compound & space group & case & theory & result & expt. \\
\hline
tetragonal BiGa$_3$Te$_2$ & No. 139 & - & r2SCAN+rVV10 & ρ$_{calc}$ 7.42 g/cm³; ΔE vs. competing phases 162 meV/atom; E$_{coh}$ per atom 2.89 eV/atom; Fermi-level density of states 0.34 per eV per atom & - \\
hexagonal NdCo4Ga & P6/mmm, hexagonal & (11-20) facet & r²SCAN & surface formation energy 1.6 J/m2 & - \\
MgPdSn & F-43m & - & r²SCAN & bulk elastic modulus 87 GPa & - \\
cubic La$_2$Ni$_{21}$B$_6$ & No. 225 & - & r²SCAN & V/N 10 Å³ per atom & - \\
CuPdS2 & P42/mmc & neutral S vacancy, S-rich & r²SCAN & ΔE$_f$ 2.0 eV & - \\
orthorhombic BaCu$_2$SnSe$_4$ & No. 40 & - & PBEsol & ρ$_{calc}$ 5.66 g/cm³; ΔE vs. competing phases -1 meV/atom & density 5.501 g/cm³ (orthorhombic, calculated from X-ray cell) \\
Y2AgTe & R-3m & neutral Ag vacancy & r2SCAN+rVV10 & ΔM$_{tot}$ per vacancy 0.00 μB & - \\
scheelite-type YVO4 & I41/a & neutral Y vacancy & r²SCAN & ΔM$_{tot}$ per vacancy 1 μB & - \\
jeppeite (K$_2$Ti$_6$O$_{13}$) & - & - & HSE06 & magnetization M 0.0 Bohr magnetons per atom & - \\
tetragonal Cs$_2$ZnSnTe$_4$ & No. 121 & (301)-oriented surface & r²SCAN & surface formation energy 0.2 J/m2 & - \\
triclinic NaAg$_7$B$_{24}$O$_{40}$ & No. 1 & - & r2SCANh & formation energy -2.3 eV/atom & - \\
Mg2GeO4 & Fd-3m & (210) surface & r2SCAN+rVV10 & surface formation energy 2.1 J/m2 & - \\
wurtzite GaN & No. 186 & - & r2SCAN+rVV10 & V/N 11 Å³ per atom & volume 11.52 Å³/atom (diffraction) \\
Hf4GaP & P4/mcc & - & r2SCAN+rVV10 & formation energy -0.8 eV/atom & - \\
hexagonal Sc$_5$Ge$_3$N & No. 193 & - & HSE06 & calculated band gap 0.0 eV & - \\
C15 CaPt$_2$ & No. 227 & - & r2SCAN+rVV10 & calculated band gap 0.0 eV & - \\
orthorhombic Sc$_3$Cu$_4$Ga$_4$ & No. 71 & (114)-oriented surface & r²SCAN & work function 4.2 eV & - \\
orthorhombic Mg$_2$WO$_5$ & No. 63 & - & r2SCANh & V/N 12 Å³ per atom & - \\
monoclinic CuGaTeS & No. 9 & - & HSE06 & formation energy -0.5 eV/atom & - \\
Y5HfN6 & C2/m & - & r2SCAN+rVV10 & V/N 14 Å³ per atom & - \\
monoclinic Y$_5$TiN$_4$ & No. 12 & - & a learned potential, on slabs that it relaxed and DFT didn't & Wulff-averaged surface energy from slabs optimized by a machine learning interatomic potential without DFT relaxation 1.10 J/m2; area fraction of the dominant facet family in the Wulff shape (MLIP-relaxed slabs, no DFT relaxation) 34 %; flatness of the Wulff polyhedron based on surface slabs relaxed only with a machine-learned force field 1.065; equilibrium morphology elongation (slabs optimised with an ML potential, not with DFT) 1; sphericity of the equilibrium crystal shape from slabs relaxed with a machine-learning potential rather than DFT 0.87 & - \\
orthorhombic SrGd$_2$O$_4$ & No. 62 & (302)-oriented surface & r2SCAN+rVV10 & surface formation energy 1.3 J/m2 & - \\
cubic InGa$_7$Sb$_8$ & No. 216 & - & HSE06+D3 & magnetization M 0.0 Bohr magnetons per atom & - \\
ScHf2Sb & Cmcm & (010) surface & r²SCAN & work function 2.8 eV & - \\